formula & space group & system & method & remark & computed E$_{gap}$ [eV] & experiment \\
\hline
C4H10Se & P1 & - & MS-PBEl & - & 4.1 & - \\
Ru$_6$Ag$_6$CuNi$_3$ & Fmm2, orthorhombic & - & HSEsol & - & 0.0 & - \\
TiAl3-type Pd$_3$In & I4/mmm, tetragonal & (001) in-plane biaxial strain of -3% & HSE06 & - & 0.0 & - \\
Ag$_7$Pb$_3$ & C2/m, monoclinic & P = 2.5 GPa & HSE06 & - & 0.0 & - \\
Hg6SSeTe4 & P3m1, No. 156 & - & HSE06 & - & 0.0 & - \\
IrPd & I4$_1$/amd, tetragonal & - & HISS & - & 0.0 & - \\
Al$_2$Ru & P4/mmm, tetragonal & - & PBEsol+DMFT & - & 0.0 & Al2Ru (Fddd): band gap = 0.3 eV (polycrystal, 95% dense, Arrhenius fit of resistivity above 500 K) \\
cubic TlCaF$_3$ & - & - & PBEsol & doubtful: two programs disagree under PBEsol & 4.3 & - \\
Cd5OS4 & I-4m2 & - & HSE06 & - & 1.7 & - \\
VP & I41md & - & HSE06 & - & 0.0 & - \\
Li$_4$HF$_3$ & Pm-3m, cubic & +1.5% [111] uniaxial strain, lateral dimensions fixed & TPSSh & - & 8.2 & - \\
CaMnPH & P6$_3$mc, hexagonal & - & HSE06 & not the ground state & 0.0 & - \\
PbGe2Cl6 & C2/m & - & optB88-vdW & - & 2.6 & - \\
Al$_4$N$_2$AsSb & Pmm2, orthorhombic & (100) in-plane biaxial strain of -2% & PBEsol & - & 0.0 & - \\
ordered PbSe$_{0.5}$S$_{0.5}$ & P4/mmm, tetragonal & (001) in-plane biaxial strain of -0.75% & LDA & - & 0.0 & unstrained PbSe0.5S0.5 (alloy, Fm-3m): band gap = 0.33 eV (300 K) \\
BaSrSb$_2$O$_6$ & Cm, monoclinic & lattice fixed to that of BaSrBi$_2$O$_6$ & LDA & - & 1.0 & - \\
HgSe (mercuric selenide) & R3m, rhombohedral & lattice fixed to that of CdSe & HSE06 & - & 0.0 & unstrained HgSe (F-43m): band gap = 0.0 eV (zero-gap material) \\
Mg2CrTaN4 & P2/m & +1.5% uniaxial strain along [100] & HSE06 & - & 1.6 & - \\
Ca3MoO6 & C2/m & - & mBJ & - & 3.2 & - \\
CuAgSbO$_3$ & Pc, monoclinic & P = 2.5 GPa & SG4 & - & 1.2 & - \\
KYIn2Cl6 & R3 & +4.5% shear strain between [1-100] and [0001] & SCAN & - & 4.2 & - \\
Ga4BNAs4 & Imm2 & - & SCAN+rVV10 & - & 0.0 & - \\
La$_6$GePb$_2$ & Amm2, orthorhombic & - & LDA & - & 0.0 & - \\
K$_2$CdSiTe$_4$ & I-42m, tetragonal & I-42m configuration, 33% heteroatomic pairs & HSE06 & - & 0.8 & - \\